DFT results

According to HISS, AgCeGe (space group P6_3mc, no. 186) has a mean atomic volume of 23.4 Å³/atom. In experiments on AgCeGe (P63mc), the volume is 22.98 Å³/atom (diffraction).